DFT results

Crystal  Symmetry  Case  Method  Remark  Result  measured
BaLaFe2O6  Fm-3m  -3% uniaxial deformation along [111], cell otherwise fixed  PBEsol  -  magnetic moment 0.63 μB/atom  -
ordered Mg0.75Zn0.25S  Cmmm  -  PBEsol  -  volume 17.0 Å³/atom  -
α-rhodium(III) oxide  -  biaxially strained by +1.6% in the (0001) plane, cell otherwise fixed  PBE  -  computed smallest direct gap 0.734 eV  unstrained Rh2O3 (III, Pbca): band gap = 1.2 eV
BaFe2HfO6  R32  -  r²SCAN  not the ground state  magnetic moment 1.00 μB/atom  -
Cd2SnGeO6  R3  -  PBE  doubtful  hole mass (harmonic mean over directions) 2.490 m_e  -
ordered Ge1.5Si1.5N4  Imm2  biaxially strained by +3% in the (001) plane, cell otherwise fixed  HSE06@PBE  -  computed smallest direct gap 3.261 eV  -
GaAl5P6  Cm  +1% biaxial strain in the (100) plane  PBE0@PBE  -  computed smallest direct gap 3.247 eV  -
gallium  Fm-3m  -  PBE+D3  -  volume 18.5 Å³/atom  Ga (Cmcm): volume = 18.68 Å³/atom (257 K, diffraction)
PtNi3  Cmmm  -  PBEsol  -  density of states within about 0.2 eV of the Fermi level 1.599 states/eV per atom; spin polarisation near the Fermi level -67.75 %; largest spin moment on one atom 0.755 μB  -
ordered In0.5Al0.5N  P-4m2  -  PBEsol  without LO-TO splitting  highest zone-center phonon 627 cm-1  -
Zn2SnGeO6  R3  -2% isotropic strain within the (0001) plane  PBE  -  lattice constant a 5.110 Å; lattice constant c 14.31 Å; density 6.434 g/cm³; mean distance to the nearest neighbour 1.957 Å; shortest distance from Zn to its first shell of neighbours 2.002 Å; longest distance from Zn to its first shell of neighbours 2.263 Å  -
HfNb4N5  Immm  at 10 GPa  PBEsol  -  lattice constant a 3.069 Å; lattice constant b 4.325 Å; lattice constant c 15.64 Å; density 9.918 g/cm³; mean distance to the nearest neighbour 2.161 Å; shortest distance from Hf to its first shell of neighbours 2.153 Å  -
Gd5B8Ge2  P4/mbm  -  PBE+U  -  volume 14.8 Å³/atom  -
ordered Hf0.25Ti0.75S2  Cm  -  GFN1-xTB (tight binding)  doubtful: it relaxed to a cell whose proportions differ from the given one's by over 8%  lowest optical phonon at the zone centre (negative if imaginary) -74.61 cm⁻¹  -
β-copper(I) iodide  P6_3mc  -  r²SCAN  -  density 5.798 g/cm³; mean distance to the nearest neighbour 2.603 Å; lattice constant a 4.244 Å; lattice constant c 6.994 Å; mean distance from the I site to its 4 nearest neighbours 2.607 Å  a = 4.31 Å (β (wurtzite), high-temperature phase, stable 402-440 C, high-temperature X-ray diffraction); CuI (marshite, F-43m): density = 5.63 g/cm³
BiSb3Te6  R3m  -1.2% uniaxial strain parallel to [1-100]  PBE+D3(BJ)  -  volume 31.9 Å³/atom  -
LuNbSe6  Pm  -  PBE+D3(BJ)  -  density of states within about 0.2 eV of the Fermi level 0.252 states/eV per atom  -
Ga3Al2PAs4  R3m  -  PBE  -  computed band gap 0.84 eV  -
perovskite TiFeO3  Pnma  +2% isotropic strain within the (100) plane  SevenNet-l3i5 (machine-learned potential)  not the ground state  volume 10.6 Å³/atom  unstrained TiFeO3 (R-3): volume = 10.53 Å³/atom (diffraction)
LuYO3  P3m1  on the lattice of LaYO3  r²SCAN  -  computed smallest direct gap 4.296 eV  -
Nb3V3S8  Pm  -1.2% isotropic strain within the (100) plane  PBEsol  -  volume 17.2 Å³/atom  -
FePt2Ni  P4/mmm  +1% isotropic strain within the (110) plane  EAM (force field)  -  energy relative to the unstrained cell 2.095 meV/atom; mean in-plane stress, positive in tension 2.657 GPa  -
Sc2In2GaN5  R3m  +1.5% isotropic strain within the (0001) plane  TPSS  -  electron effective mass 0.20 m_e  -
CuIn2Sn2  C2/c  -  PBE  -  density of states within about 0.2 eV of the Fermi level 0.400 states/eV per atom  -
gamma-MoNi3  -  shear strain of +0.75% between the [010] and [001] directions  LDA  -  computed band gap 0.00 eV  -
BaSrHfTiO6  Pmm2  biaxially strained by -4.5% in the (001) plane, cell otherwise fixed  LDA  -  static dielectric constant 29.6  -
AgIn2  P6/mmm  -  PBEsol  doubtful  density of states within about 0.2 eV of the Fermi level 0.397 states/eV per atom  -
WNb2CN2  P-6m2  -  MACE-MPA-0 (machine-learned potential)  without LO-TO splitting  highest zone-center phonon 567 cm-1  -
LiAg2Bi  Fm-3m  with the lattice vectors of LiAg2Sb  LDA  -  computed band gap 0.00 eV  -
zinc-blende aluminum antimonide  -  -  PBE  -  volume 30.1 Å³/atom  volume = 28.86 Å³/atom (diffraction)
Zr3Ge3N8  C2  -0.5% isotropic strain within the (100) plane  LDA  -  electron effective mass 0.66 m_e  -
AuAlSe2  P-3m1  -  PBEsol  -  formation energy -0.27 eV/atom  -